First-principles data

CuMnO2 (space group P-1), +2.4% biaxial strain in the (100) plane
functional: TPSS
largest spin moment on one atom: 3.501 μB
observed: unstrained CuMnO2 (triclinic low-temperature crednerite (C-1 setting), P-1): ordered moment = 3.03 μB (for Mn, 4 K, neutron powder diffraction)

tetragonal K2CuF4 (potassium tetrafluorocuprate(II)) (space group I4/mmm)
functional: HSEsol
remark: not the ground state
largest spin moment on one atom: 0.830 μB

tetragonal Ti3Zn5 (space group P4/mmm)
functional: DFT-PBE
remark: doubtful
largest spin moment on one atom: 0.140 μB

CsMn2F7 (space group Cmmm)
functional: PBE+U
largest spin moment on one atom: 3.840 μB

tetragonal Ba2YFe3O8 (space group P4/mmm)
functional: PBE+U
largest spin moment on one atom: 4.170 μB
observed: ordered moment = 3.8 μB (for Fe, 10 K, neutron diffraction)

Ba2GaFeO4F2 (space group I4/mmm), on the lattice of Ba2ScGaO4F2
functional: DFT-r2SCAN
largest spin moment on one atom: 4.076 μB

monoclinic ZnCrF5 (space group C2/c)
functional: PBE+U
largest spin moment on one atom: 2.900 μB

orthorhombic KEuPd5Zn5 (space group Cmm2)
functional: DFT-PBEsol
largest spin moment on one atom: 6.509 μB

CoNiF4 (space group Cmmm), +1.2% shear strain between [001] and [010]
functional: DFT-PBE
largest spin moment on one atom: 2.623 μB
energy relative to the unstrained cell: -30.64 meV/atom
shear stress: 0.428 GPa

orthorhombic CuFeSeTe (space group Pmm2)
functional: HSE03
largest spin moment on one atom: 3.500 μB

cubic lanthanum cobaltite (space group Pm-3m)
functional: DFT-r2SCAN
remark: doubtful
largest spin moment on one atom: 1.580 μB

orthorhombic Sr3Cr2InO8 (space group Pmm2)
functional: PBE+U
largest spin moment on one atom: 2.540 μB